DFT results

The (010) facet of TiO2 (titanium dioxide) (No. 62) (7.4 Å thick) was studied in HSE06, where its conduction band minimum below the vacuum level equals 3.81 eV. Experiment gives TiO2 (phase not stated) an electron affinity of 4 eV.
The (010) surface of Ge2SeTe (Cm) (8.1 Å film) was studied in PBEsol, where its conduction band minimum below the vacuum level equals 4.16 eV.
The (001) surface of La4Y2O9 (C2/m) (8.8 Å film) was studied in PBE, where its conduction band minimum below the vacuum level equals 1.48 eV.
A neutral missing S atom in a sheet of WS2 (tungsten disulfide) (36-atom host supercell) was studied in PBE, where its conduction band minimum below the vacuum level equals 4.37 eV.
Within r2SCAN, HgSeTeZn (11-20) (No. 156) (8.6 Å thick) is found to have a conduction band minimum below the vacuum level of 4.27 eV.
Within LDA, HfO4W (100) (No. 31) (6.1 Å thick) is found to have a conduction band minimum below the vacuum level of 3.64 eV.
GeSi (100) (No. 51) (hydrogen-terminated film, 7.9 Å thick) was studied in HSE06@PBE, where its conduction band minimum below the vacuum level equals 3.07 eV.
A nanosheet of MoS3TeW was studied in HSEsol (remark: doubtful), where its conduction band minimum below the vacuum level equals 3.32 eV.
Within PBE0@PBE, a nanosheet of Bi2SeTe2 (No. 166) (2 monolayers) is found to have a conduction band minimum below the vacuum level of 4.26 eV.
Within PBE, AlAsIn2P2 (11-20) (No. 156) (8.3 Å thick) is found to have a conduction band minimum below the vacuum level of 3.90 eV.
Within PBEsol, GeO6Te2 (010) (No. 14) (13.8 Å thick) is found to have a conduction band minimum below the vacuum level of 4.22 eV.
Within HSE06, a nanosheet of MoSeTe (No. 8) (1L) is found to have a conduction band minimum below the vacuum level of 3.50 eV.
Within PBEsol, the (11-20) surface of CdHgSTe (R3m) (6.6 Å film) is found to have a conduction band minimum below the vacuum level of 4.36 eV.
The (001) facet of HfTiO4 (hafnium titanate) (No. 13) (5.1 Å thick) was studied in WC, where its conduction band minimum below the vacuum level equals 3.02 eV.
AsP (11-20) (No. 160) (5.4 Å thick) was studied in revTPSS, where its conduction band minimum below the vacuum level equals 4.71 eV.
Within PBE, a sheet of 2H-MoTe2 (P63/mmc) (3 layers) is found to have a conduction band minimum below the vacuum level of 3.93 eV. As measured, MoTe2 (P63/mmc) has an electron affinity of 4.14 eV (film, 5.6 nm, UPS valence edge combined with the Tauc gap).
A nanosheet of MoSe4W (No. 51) (1L) was studied in optB88-vdW, where its conduction band minimum below the vacuum level equals 4.04 eV.
Ge3SnTe4 (010) (No. 8) (10.6 Å thick) was studied in PBEsol, where its conduction band minimum below the vacuum level equals 4.24 eV.
The (001) facet of LiNbO3 (lithium niobate) (No. 15) (4.9 Å thick) was studied in r2SCAN+D3(BJ)-ATM, where its conduction band minimum below the vacuum level equals 3.13 eV. When LiNbO3 (R3c) is measured, the electron affinity is 1.5 eV.
3C-silicon carbide (110) (No. 216) (hydrogen-terminated film, 10.8 Å thick) was studied in HSE06@PBE, where its conduction band minimum below the vacuum level equals 2.92 eV.
zinc blende gallium arsenide (110) (18.1 Å thick) was studied in RPBE, where its conduction band minimum below the vacuum level equals 3.90 eV. Experimentally, it has an electron affinity of 4.07 eV (single crystal, (110) face, photoelectric threshold minus gap).
α-tin monosulfide (010) (No. 62) (8.1 Å thick) was studied in r2SCAN, where its conduction band minimum below the vacuum level equals 4.00 eV. In the lab, SnS (Pnma) shows an electron affinity of 3.65 eV (single crystal, 300 K, XPS and IPES).
Within PBE, a (11-20) slab of AlGaN2 (approx. thickness 8 Å, In instead of the outermost Ga) is found to have a conduction band minimum below the vacuum level of 3.81 eV.
A nanosheet of BN (boron nitride) (No. 187) (1L) was studied in optB88-vdW, where its conduction band minimum below the vacuum level equals 1.23 eV. In the lab, BN (cubic, F-43m) shows an electron affinity of -0.3 eV.